PbP2O6 (P21/c): theory against experiment

Volume. Calculations give 14.21 Å³/atom with DFT-r2SCAN. Experiment gives 13.91 Å³/atom (diffraction).